DFT results

Formula, Space group, Functional, Atomic volume [Å³ per atom], measured
cadmium platinum fluoride CdPtF6, "P-31c, No. 163", DFT (r2SCAN), 14, CdPtF6 (R-3): volume 13.82 Å³/atom (diffraction)
zirconium aluminum oxide Zr9Al4O3, "P6_3/mmc, No. 194", DFT (r2SCAN), 17, -
magnesium zirconium nitride MgZr3N, "Pm-3m, No. 221", DFT (r2SCAN), 18, -
Rb5SbO4Br2, "Amm2, No. 38", r²SCAN+rVV10, 27, -
cesium silver magnesium bromide Cs3Ag2MgBr9, "P-3m1, No. 164", r²SCAN+rVV10, 31, -
francium americium chloride Fr2AmCl6, "I4/mmm, No. 139", r²SCAN+rVV10, 33, -
rubidium mercury selenide Rb2HgSe2, "Ibam, No. 72", r²SCAN+rVV10, 35, -
intermetallic NbPd14Zn, "P4/mmm, No. 123", DFT (r2SCAN), 15, -
Na2Mo2O5(SeO3)2, C2/c, DFT (r2SCAN), 13, -
hafnium rhodium hydride HfRh3H, "Pm-3m, No. 221", DFT (r2SCAN), 12, -
Na6MgBr6Cl2, "Fm-3m, No. 225", r²SCAN+rVV10, 26, -
vanadium manganese phosphide V2Mn12P7, "P-6, No. 174", DFT (r2SCAN), 13, -
intermetallic CaAg3, "P6_3/mmc, No. 194", DFT (r2SCAN), 21, -
barium copper hydride Ba2CuH5, "I4mm, No. 107", DFT (r2SCAN), 16, -
SbNS2F6, "C2/m, No. 12", r²SCAN+rVV10, 16, -
C10H9N3O4, P-1, r²SCAN+rVV10, 9, -